Compound, Space group, Case, lab value, Functional, Result
Li2CuVS4, I-4, -, -, r2SCAN+rVV10, formation energy per atom -1.03 eV atom⁻¹
K2MoO2S2, C2/m, -, -, PBE, ρ 2.57 g/cm³; formation energy with respect to competing phases 14 meV per atom; cohesive energy 4.46 eV atom⁻¹
PaHO2, P63/mmc, -, -, r2SCAN, formation energy per atom -2.65 eV atom⁻¹
Rb2TcCl6, Fm-3m, -, -, r2SCAN+rVV10, formation energy per atom -1.75 eV atom⁻¹
YAu2, Imma, -, -, r2SCAN, ρ 12.33 g/cm³; formation energy with respect to competing phases 87 meV per atom; cohesive energy 4.49 eV atom⁻¹; density of states at the Fermi energy 0.49 per eV per atom
TiNb3O6, R-3, -, -, r2SCAN, high-frequency dielectric constant ε_∞ (r2SCAN) 9.38
Mg2FeTiO6, R3, -, -, PBE, ρ 4.07 g/cm³; formation energy with respect to competing phases 36 meV per atom; cohesive energy 5.54 eV atom⁻¹
RbNiWCl6, P2221, -, -, r2SCAN+U+rVV10, formation energy per atom -1.28 eV atom⁻¹
EuThF6, P-6m2, -, -, "r2SCAN+U, with Eu²⁺ and U = 5 eV", position of the lowest unoccupied 4f level (r2SCAN+U) 15.4 eV; highest filled 4f level in r2SCAN+U 4.6 eV
HfClF3, P2_1/c, -, -, r2SCAN+rVV10, atomic volume 19.4 Å3/atom
CoPt3O6, Cmmm, -, -, r2SCAN, bulk modulus B 222 GPa
PmLuO3, Cm, "gap: HSE06, wavelength: 589, thickness: 500", -, "PBE with independent particles and HSE06's gap, at long wavelengths", static refractive index in the independent-particle approximation 2.05; static birefringence Δn (IPA) 0.043
Ta3W2C4, P-3m1, -, -, r2SCAN, G 174.3 GPa; Young's modulus E 445 GPa
W9Ir9B2, Imm2, -, -, PBE, atomic volume 14.3 Å3/atom
BaLa2SBr4, I4/mcm, -, -, HSE06+D3, atomic volume 27.6 Å3/atom
LaB6, Pm-3m, -, Young's modulus 478.56 GPa (293 K), PBE, G 129.8 GPa; Young's modulus E 312 GPa
cubic SrCoO3, -, -, saturation moment per atom 0.5 μB (cubic perovskite), r2SCAN+U, magnetization M 0.58 μB/atom
Na3W4O13, I4/mmm, NM calculation, -, r2SCAN+U, ρ 6.94 g/cm³; density of states at the Fermi energy 0.058 per eV per atom
NaCuV2Cl6, R3, -, -, r2SCAN+U, magnetization M 0.00 μB/atom
Co2SiO4, I-42d, element: Co, -, PBEsol+U+V, average linear-response Hubbard U 7.60 eV; metal–ligand Hubbard ⟨V⟩ (LR) 1.19 eV; PBEsol+U+V d-orbital weight at the VBM 14 %
TlMnF4, P-1, -, -, r2SCAN+U+rVV10, formation energy per atom -2.50 eV atom⁻¹
U3O5F2, C2/m, -, -, r2SCAN, atomic volume 13.2 Å3/atom
ordered In0.5Ga0.5Te, P6_3mc, -, -, DD-r2SCANH with spin-orbit coupling, "bandgap difference (lowest direct − fundamental, DD-r2SCANH) 0.05 eV"
NiMn2N2, I4/mmm, -, -, r2SCAN, magnetization M 0.00 μB/atom
Ti2SiO5, I4_1/amd, -, -, r2SCAN, largest atom-resolved magnetic moment 0.49 μB; volume magnetization μ_0M 0.00 T; magnetic energy difference ΔE = E_other − E_FM (lowest-energy other order) -10 meV per magnetic atom
AgCr2O7, Cmcm, -, -, r2SCAN+U, largest atom-resolved magnetic moment 0.44 μB; volume magnetization μ_0M 0.00 T; magnetic energy difference ΔE = E_other − E_FM (lowest-energy other order) -6 meV per magnetic atom
FeMoCl6, R3, -, -, r2SCAN+U+rVV10, formation energy per atom -1.13 eV atom⁻¹
CsHgBrCl2, P4/mbm, -, -, r2SCAN+rVV10, formation energy per atom -1.39 eV atom⁻¹
FeOCl·2H2O, Pmmn, -, -, r2SCAN+U+rVV10, atomic volume 10.2 Å3/atom
RbFe(CO3)2, R-3, -, -, r2SCAN, formation energy per atom -1.66 eV atom⁻¹
rock-salt ZrC, Fm-3m, -, "density 6.73 g/cm³ (cubic, 293 K), cohesive energy 7.86 eV per atom (NaCl-type)", PBE, ρ 6.57 g/cm³; formation energy with respect to competing phases -49 meV per atom; cohesive energy 7.89 eV atom⁻¹; density of states at the Fermi energy 0.15 per eV per atom
TlIn(SeO4)2, P321, -, -, r2SCAN, ρ 5.14 g/cm³; formation energy with respect to competing phases 5 meV per atom; cohesive energy 3.68 eV atom⁻¹